First-principles data

orthorhombic LiTiO(AsO$_{4}$) in Pnma
functional: r2SCAN
elastic shear modulus: 54.1 GPa
tensile modulus: 138 GPa
Poisson's ratio ν: 0.27
mass per unit volume: 3.78 g/cm3
bulk modulus: 97.1 GPa
universal anisotropy: 0.50

RbCuThS3 in Cmcm
functional: r2SCAN with spin–orbit coupling
valence-band spin-splitting energy: 0.00 meV
k-linear spin-splitting coefficient of the valence band: 0.00 eV Å
spin splitting of the conduction band: 0.00 meV
spin-splitting parameter α of the conduction band: 0.00 eV Å

orthorhombic SrSO$_{4}$ in Cmcm
functional: r2SCAN
elastic shear modulus: 24.4 GPa
tensile modulus: 64.1 GPa
Poisson's ratio ν: 0.31
mass per unit volume: 3.50 g/cm3
bulk modulus: 57.2 GPa
universal anisotropy: 4.5
observed: SrSO4 (Pnma): bulk modulus = 61 GPa (synchrotron powder XRD in a diamond anvil cell); SrSO4 (celestite, Pnma): shear modulus = 21.4 GPa, Poisson's ratio = 0.38 (isotropic polycrystalline average), density = 4 g/cm³ (specific gravity, rounded)

monoclinic K$_{3}$ScSb$_{2}$S$_{6}$ in C2/m
functional: r2SCAN+rVV10
m$_{h}$* along b: 0.49 m0
m*$_{h}$,a: 0.53 m0

hexagonal CsNiBr$_{3}$ in P6$_{3}$/mmc
functional: r2SCAN+U+rVV10
Pugh ratio (K/G): 1.91
longitudinal sound velocity v$_{L}$: 2.66 km s⁻¹
shear sound velocity: 1.48 km s⁻¹
average sound velocity: 1.65 km s⁻¹
Debye temperature T$_{D}$: 158 K
minimum lattice thermal conductivity: 0.32 W/m-K

beta-LiUO$_{2}$(AsO$_{4}$) in P-1
functional: HSE06
calculated band-gap energy: 4.59 eV

Er4Ni13C4 in Cmmm
functional: r2SCAN
erbium 5d density of states at the Fermi energy per eV per erbium atom: 0.25
nickel 3d density of states at the Fermi energy per eV per nickel atom: 0.51
carbon 2p density of states at the Fermi energy per eV per carbon atom: 0.23

tetragonal Hf$_{3}$Al$_{2}$ in P4$_{2}$/mnm
functional: r2SCAN
calculated band-gap energy (incl. SOC): 0.00 eV

Zr2Ge in Pnma
functional: r2SCAN
mean atomic volume: 20.4 A^3/atom

triclinic C$_{22}$H$_{24}$N$_{2}$O$_{8}$ in P-1
functional: r2SCAN+rVV10
conduction-band effective mass: 5.90 m0

tetragonal Hf$_{2}$Ru$_{3}$Ga in P4/mmm
functional: r2SCAN
density of states at the Fermi energy including spin-orbit interaction: 0.35 per eV per atom

monoclinic C$_{8}$H$_{7}$Co$_{2}$O$_{6}$P in Cc
functional: HSE06
calculated band-gap energy: 3.77 eV